Computed values

HfZrMo2O10 [P-1] | hybrid DFT (HSE06) | theoretical Eg: 3.7 eV
CrCo2 [Pnma] | DFT (r2SCAN) (remark: without LO-TO splitting) | ω_max(Γ): 334 1/cm
Hf2SnS2Se4 [P3m1], at a pressure of 2 GPa | r2SCAN+D3(BJ) | me*: 0.44 m_0
reidite (zirconium orthosilicate) [I4_1/a] | r2SCAN0 | theoretical Eg: 7.2 eV [measured: ZrSiO4 (phase not stated): band gap = 6.5 eV (approximate)]
Mn4SnSb3 [P-6m2], up-up-down spin configuration | DFT (PBEsol) | average nearest-neighbor distance: 2.666 Å
LuF3 [P63/mmc] | DFT (LDA) (remark: doubtful) | hole conductivity effective mass (directional harmonic mean): 2.333 m_0
Hf2Ni2AlAs [I-42d], -1% strain applied along the [001] axis | r2SCAN+rVV10 | hole conductivity effective mass (directional harmonic mean): 0.585 m_0 | E(ε) − E(0): 1.134 meV atom⁻¹ | uniaxial stress (tension positive): -2.214 GPa
Nb2AlGa [Fdd2] | DFT (PBEsol) | cell volume per atom: 16 Å³ per atom
Ag3BiSe4 [I-42m], ε_biax = -2.4% in the (001) plane | DFT (r2SCAN) | ε⊥ (normal to the (001) plane): 3.933 %
K2SnSeTe [P2_1/m] | hybrid DFT (HSE06) | 589 nm refractive index: 3.155 | optical constant k at λ = 589 nm: 1.480 | 193 nm refractive index: 1.519 | optical constant k at λ = 193 nm: 1.383
CaBi2TiO6 [R3], at 8 GPa | PET-OMat-S+D3(BJ) (machine-learned potential) | cell volume per atom: 13 Å³ per atom
YSc2S3 [P-3m1] | DFT (r2SCAN) | formation enthalpy: -2.2 eV atom⁻¹
potassium metaaluminate [Pbca], ε_biax = +1.6% in the (001) plane | DFT (PBEsol) | cell volume per atom: 14 Å³ per atom [measured: unstrained KAlO2 (Pbca): volume = 14.35 Å³/atom (diffraction)]
BiInOS2 [P4/nmm] | MACE-MPA-0+D3(BJ) (machine-learned potential) | elastic constant C44: 4.27 GPa | Hill-averaged Poisson ratio: 0.390
Mg2PdO4 [Cmmm] | DFT (r2SCAN) | formation enthalpy: -2.0 eV atom⁻¹
MnCo [Pm-3m], under uniaxial strain of +4.5% in the [001] direction, other dimensions fixed | DFT (r2SCAN) | net magnetic moment μ: 2.0 μB per atom
NiAg2Cu4 [R3m], at a pressure of 15 GPa | OFR2 | net magnetic moment μ: 0.0 μB per atom
Fe9Al3O2 [P-3m1] | DFT (PBEsol) | formation enthalpy: -0.3 eV atom⁻¹
Al2GeSe [I-42d], ε_biax = -0.8% in the (001) plane | SevenNet-0 (machine-learned potential) | E(ε) − E(0): 0.592 meV atom⁻¹ | half-trace of the in-plane stress tensor (compression negative): -0.495 GPa
Mo3VS2Se6 [P3m1] | rev-vdW-DF2 | cell volume per atom: 19 Å³ per atom
L10 MnGa | DFT (PBEsol) (remark: not the ground state) | volumetric mass density: 8.083 g/cm^3 | average nearest-neighbor distance: 2.570 Å | unit-cell parameter a: 2.786 Å | unit cell dimension c: 3.299 Å | average Ga-site bond length (12 nearest neighbors): 2.642 Å
HfTaTeSSe2 [C2/m], biaxially strained by +1.6% in the (010) plane, cell otherwise fixed | r2SCAN+D3(BJ) | average nearest-neighbor distance: 2.604 Å | minimum distance from Te to its nearest neighbors: 2.806 Å | first-shell Te bond distance (max.): 2.844 Å
zinc-blende BeS [F-43m], -0.75% biaxial strain in the (111) plane | hybrid DFT (HSE06) | cell volume per atom: 14 Å³ per atom
V3Al2 [P4/mbm], at a pressure of 10 GPa | MACE-MPA-0 (machine-learned potential) | cell volume per atom: 14 Å³ per atom
BaSrPbRuO6 [F-43m] | OFR2 (remark: not the ground state) | cell volume per atom: 15 Å³ per atom
KGaC2O6 [R-3] | MACE-MPA-0+D3(BJ) (machine-learned potential) | formation enthalpy: -1.8 eV atom⁻¹
Pb4GaTaO8 [Cmmm], at a pressure of 2 GPa | DFT (PBEsol) | me*: 0.33 m_0
Zr8FeCoZn2 [I4/mmm] | DFT (r2SCAN) | transverse elastic wave velocity in the polycrystal: 2.668 km s⁻¹ | Debye temperature derived from elastic moduli: 330.0 K
CaPt3CuB [P6/mmm] | DFT (r2SCAN) | cell volume per atom: 16 Å³ per atom
Ti4CO2N [P4/mmm] | mTASK | density of electronic states g(E) within roughly 0.4 eV on either side of the Fermi level: 0.456 states/eV per atom
C4H10Cl2N6O4Zn [P2_1/c], at a pressure of 8 GPa | DFT (r2SCAN) | first-shell H bond distance (max.): 1.022 Å | volumetric change: -19.41 %
lead diiodide, atomically thin sheet, in-plane εxx = εyy = -0.5% | HSE06@PBE | electron affinity: 3.6 eV